Computed values

N12-SX predicts that hexagonal SnNiMo (P6₃/mmc) has a density of states within about 0.2 eV of the Fermi energy of 0.669 states/eV per atom.

DFT-PBEsol gives InGa3Al4Sb8 (R3m) a G_Hill of 28.34 GPa, a Hill Young's modulus EH of 71.79 GPa, an elastic stiffness constant C11 of 93.70 GPa, an elastic stiffness constant C12 of 32.07 GPa, an elastic stiffness constant C13 of 27.26 GPa and an elastic stiffness constant C33 of 100.5 GPa.

r²SCAN+rVV10 gives orthorhombic SnZrMg₆ (Amm2) a calculated electronic band gap of 0.0 eV.

SOGGA11 gives trigonal AlGaNP (P3m1) (-0.75% uniaxial strain along [11-20]) an average volume per atom of 15 A^3/atom.

TM predicts that L12 Ir₃Ta (Pm-3m) (at 2 GPa) has a density of states within about 0.2 eV of the Fermi energy of 0.330 states/eV per atom and a mean Fermi velocity ⟨vF⟩ of 6.366 10⁵ m/s.

HSE06+D3(BJ) gives tetragonal Bi₂Cu₂O₂SSe (P4mm) (+2.4% uniaxial strain along [001]) a calculated smallest direct gap of 1.727 eV, a strain energy Es of 2.304 meV/atom and a σ_uniaxial (tensile > 0) of 1.989 GPa. In experiments on unstrained BiCuOS0.5Se0.5 (alloy, P4/nmm), the band gap is 0.89 eV (infrared diffuse reflectance).

rev-vdW-DF2+U gives hexagonal GdSH (P6₃/mmc) a total magnetic moment per atom of 2.3 Bohr magnetons per atom.

DFT-PBEsol gives MgZrRu4 (F-43m) a K0 of 215 GPa.

GW (G0W0@r²SCAN) predicts that tetragonal ordered Hf₀.₂₅Zr₀.₅Ti₀.₂₅O₂ (P-42m) (-1% biaxial strain in the (100) plane) has a calculated smallest direct gap of 5.397 eV.

r²SCAN+D3(BJ) gives hexagonal PdBaO₃ (P6₃22) (remark: without LO-TO splitting) a highest phonon wavenumber at q = 0 (without LO–TO splitting) of 617 cm⁻¹.

DFT (r2SCAN) gives SrRu2Ge2 (I4/mmm) a unit cell dimension a of 4.320 angstrom, a c-axis lattice parameter of 10.33 angstrom, a ρ_calc of 7.497 g/cc, a ⟨dNN⟩ of 2.617 angstrom and an average distance between Ge and its 4 nearest neighbours of 2.429 angstrom.

hybrid DFT (HSE06) predicts that trigonal ordered CdS₀.₅Se₀.₂₅Te₀.₂₅ (P3m1) has an average volume per atom of 29 A^3/atom.

GAM predicts that rhombohedral CoScH₆ (R-3m) has a lowest optical-branch frequency at the BZ center (negative for an imaginary mode) of -95.58 cm⁻¹.

MS-B86bl gives CaZr2SeO8 (Cmmm) an average volume per atom of 12 A^3/atom.

DFT (r2SCAN) predicts that hexagonal VTa₂N₃ (P6₃/mmc) has an intrinsic resistivity at 300 K of 63 μΩ-cm.

PBEsol+SOC gives rhombohedral CuSiO₃ (R-3) a density of states within about 0.2 eV of the Fermi energy of 0.538 states/eV per atom, a maximum site-projected spin moment of 0.617 μB and a max. abs. orbital moment on a single atom of 0.082 μB.